* cubic yttrium hexaboride (Pm-3m): PBE longitudinal speed of sound 8.64 km/s, transverse speed of sound 4.58 km/s, Debye temperature 641 K; vs observed: Debye temperature 706 K (CaB6-type cubic, single crystal, calorimetric, low-temperature specific heat)
* UAs2 (P4/nmm): vdW-DF-cx formation energy -0.7 eV per atom; vs observed: formation enthalpy -0.8671 eV/atom (298 K)
* tetragonal PtHg$_{2}$ (P4/mmm): HSE06+D3 volume 21 Å³ per atom; vs observed: volume 21.33 Å³/atom (diffraction)
* corundum-type V2O3 (R-3c): PBE lattice constant a 4.894 Å, lattice constant c 14.285 Å; vs observed: a = 4.954, c = 13.989 Å (295 K, powder XRD)
* KI (Fm-3m): HSE06+D3 Debye temperature 142 K; vs observed: Debye temperature 131 K (NaCl structure, 298 K, from elastic constants)
* full-Heusler Cu$_{2}$MnIn: revTPSS spin moment of Mn 3.62 μB
* Na2MnGe2Se6 (I4/mcm): revTPSS calculated least direct gap 1.30 eV
* rocksalt rubidium fluoride (Fm-3m): vdW-DF2 isotropic shear modulus 15.0 GPa, isotropic Young's modulus 38.4 GPa, isotropic Poisson's ratio 0.278, elastic constant C11 63.1 GPa, elastic constant C12 11.8 GPa, elastic constant C13 11.8 GPa; vs observed: shear modulus 12.84 GPa (rock salt, 295 K, Hill average of single-crystal constants, ultrasonic pulse), Young's modulus 33.35 GPa (NaCl structure, polycrystal, 298 K, Voigt-Reuss-Hill average of single-crystal constants, from single-crystal elastic constants), Poisson's ratio 0.303 (rock salt, single crystal, 300 K, Hill average from single-crystal constants, ultrasonic pulse), C11 55.09 GPa (NaCl type, single crystal, 300 K), C12 12.5 GPa (rock salt, single crystal)
* cubic SrF2 (Fm-3m), on the r2SCAN structure: G0W0@PBE calculated least direct gap 10.89 eV
* TlTiO(PO4) (Pna21): r²SCAN+rVV10, corrected for spin-orbit coupling formation energy -2.6 eV per atom
* monoclinic Rb$_{2}$Zn$_{3}$(SeO$_{3}$)$_{4}$ (P2$_{1}$/c): PBE0 lattice constant a 14.174 Å, lattice constant b 7.250 Å, lattice constant c 15.056 Å, cell angle β 95.13 degrees
* h-terbium indate: BEEF-vdW volume 15 Å³ per atom; vs observed: volume 14.14 Å³/atom (273 K, diffraction)
* xenotime erbium phosphate: revPBE lattice constant a 6.984 Å, lattice constant c 6.036 Å; vs observed: a = 6.851, c = 5.997 Å (xenotime, single crystal, single-crystal X-ray diffraction)
* D03 Fe3Ga (Fm-3m): BEEF-vdW spin moment of Fe 2.50 μB; vs observed: ordered moment 2.5 μB (for Fe)
* claudetite (As2O3) (P21/c): MACE-MPA-0 (a learned potential that was trained on PBE), at its own relaxed structure and not DFT's formation energy -1.1 eV per atom; vs observed: formation enthalpy -313 kcal/mol for As4O6 (monoclinic, 298 K)
* chalcopyrite copper aluminum diselenide (I-42d): r²SCAN+rVV10 volume 21 Å³ per atom; vs observed: volume 21.54 Å³/atom (diffraction)